Computed values

| Formula | Symmetry | Theory | Result | experiment |
|---|---|---|---|---|
| NdIr2PtB2 | Cmmm | r²SCAN+rVV10 | mean atomic volume 13.8 Å^3/atom | - |
| Pt3Al5Si | P3m1 | r2SCAN | solar absorption efficiency of a flat surface 22 %; localized surface plasmon resonance quality factor −ε1/ε2 at 633 nm 3.38; reflectance (633 nm) 87 %; luminous transmittance in daylight (10 nm film) 60 %; reflectance contrast between polarisations at 633 nm 2 points; principal plasma energy ratio ħω_p,mid/ħω_p,max 1 | - |
| Mo3NiB3 | Cmcm | a sum over the Fermi surface (r²SCAN on LDA's structure, without spin-orbit coupling) | resistivity times electron mean free path along the axis where the product is largest 15.4 10⁻¹⁶ Ω m²; majority-minus-minority spin polarisation of the current 0.0 % | - |
| Zr3Nb2Ge3B | P63/mcm | a learned potential, quasi-harmonic to first order, on a structure that the potential relaxed and DFT didn't | coefficient of linear thermal expansion parallel to c at 300 K (machine learning force field) 7.7 ppm/°C | - |
| SrCu3O4 | Pmmm | rev-vdW-DF2 | mean atomic volume 13.2 Å^3/atom | - |
| AcCu2Si2 | I4/mmm | r²SCAN+rVV10 | smallest principal plasma frequency 5.05 eV; largest plasma energy ħω_p along any direction 5.18 eV; r.m.s. velocity on the Fermi surface 7.86 10⁵ m/s; ρλ product 15.2 10⁻¹⁶ Ω m²; product of bulk resistivity and mean free path along the most favourable axis 13.8 10⁻¹⁶ Ω m²; resistivity times electron mean free path along the axis where the product is largest 16.1 10⁻¹⁶ Ω m² | - |
| AgScS2 | Fd-3m | r²SCAN+rVV10 | calculated density 4.71 g cm⁻³; decomposition energy ΔEd (compound minus competing phases) 30 meV per atom; atomization energy per atom 4.79 eV/atom | - |
| ordered BiI0.5Br0.5 | C2/m | HSE06 | calculated bandgap 1.27 eV | BiI0.5Br0.5 (alloy, C2/m): band gap 0.1 eV (77 K, laser ARPES on cleaved) |